Simulation summary

## (201)-oriented cubic iron germanide surface
r2SCAN results
surface energy: 1.15 J/m²

## MgLuRbS₃ [Cmcm]
r2SCAN results
density: 4.02 g/cm³
energy above competing phases: 53 meV/atom
cohesive energy: 4.52 eV/atom

## Zn₂Au₄Pa₃ [C2/m]
r²SCAN+rVV10 results
energy of formation: -0.46 eV per atom

## cadmium gallium selenide [I4/m]
G₀W₀@r²SCAN (with r²SCAN's spin-orbit coupling added) results
calculated least direct gap by G0W0 with spin-orbit coupling: 2.47 eV
calculated excess of the least direct gap over the band gap by G0W0 with spin-orbit coupling: 0.24 eV

## KSb₂Se₄ [P1̄], wavelength: 780, thickness: 2500, diameter: 30, bias: 5, gap: HSE06, bands: semilocal, hole mobility: 5, permittivity: 16
HSE06, with r²SCAN's spin-orbit correction results
remark: with an input set by hand
calculated band gap in the photodiode: 1.59 eV

## Mn₂BaGe₂ [I4/mmm]
PBEsol results
largest spin polarisation along any direction of a current that phonons alone scatter: 0.00 %
size of the mean spin polarisation of a current that phonons alone scatter: 0.00 %
phonon-limited resistivity at 300 K along the best direction: 72.20 μΩ cm

## beta-Zr₂N₂S
r²SCAN's bands fitted to HSE06's (with spin-orbit coupling) results
band gap of the bands used, in HSE06 with spin-orbit coupling: 1.43 eV

## kagome-staircase nickel orthovanadate, temperature: 300
r²SCAN+U results
remark: without scattering by spins
lattice thermal conductivity in its best direction at 300 K by the Boltzmann equation in r2SCAN+U: 13.94 W/(m K)
mean lattice thermal conductivity with one isotope of each element at 300 K by the Boltzmann equation in r2SCAN+U: 12.58 W/(m K)
lattice thermal conductivity along a at 300 K by the Boltzmann equation in r2SCAN+U: 12.93 W/(m K)
lattice thermal conductivity along b at 300 K by the Boltzmann equation in r2SCAN+U: 10.57 W/(m K)
lattice thermal conductivity along c at 300 K by the Boltzmann equation in r2SCAN+U: 13.94 W/(m K)

## Ac2MnO5 [Pnma], temperature: 300
HSE06 results
remark: without scattering by spins
lattice thermal conductivity in its best direction at 300 K by the Boltzmann equation in HSE06: 2.21 W/(m K)
mean lattice thermal conductivity with one isotope of each element at 300 K by the Boltzmann equation in HSE06: 1.53 W/(m K)
lattice thermal conductivity along a at 300 K by the Boltzmann equation in HSE06: 1.35 W/(m K)
lattice thermal conductivity along b at 300 K by the Boltzmann equation in HSE06: 2.21 W/(m K)
lattice thermal conductivity along c at 300 K by the Boltzmann equation in HSE06: 1.02 W/(m K)

## BiCs₃O₃ [P2₁3]
r²SCAN+rVV10 results
net moment: 0.00 μB per atom

## AgYBaTe₃ [Cmcm]
r²SCAN+rVV10 results
volume: 32.2 Å³ per atom
measured: volume 31.42 Å³/atom (diffraction)

## chromium niobate [C2/m]
HSE06 results
calculated band gap: 3.91 eV
measured: CrNbO4 (alloy, P42/mnm): band gap 2.39 eV (UV-vis diffuse reflectance)

## TiNiSi-type NiMnGe
r2SCAN results
density: 7.81 g/cm³
energy above competing phases: 13 meV/atom
cohesive energy: 4.23 eV/atom
states at Fermi level: 0.45 per eV per atom

## Bi₃Tb₄ [I4̄3d]
r²SCAN+rVV10 results
density: 10.22 g/cm³
energy above competing phases: 45 meV/atom
states at Fermi level: 0.57 per eV per atom

## MgAgF₃ [Pnma]
r²SCAN+rVV10 results
density: 5.36 g/cm³
cohesive energy: 4.33 eV/atom

## BaGeS3 [P21/c]
r2SCAN results
electronic permittivity: 4.78
lowest optical vibration at Γ: 24 cm⁻¹
highest vibration at Γ, with the longitudinal shift: 450 cm⁻¹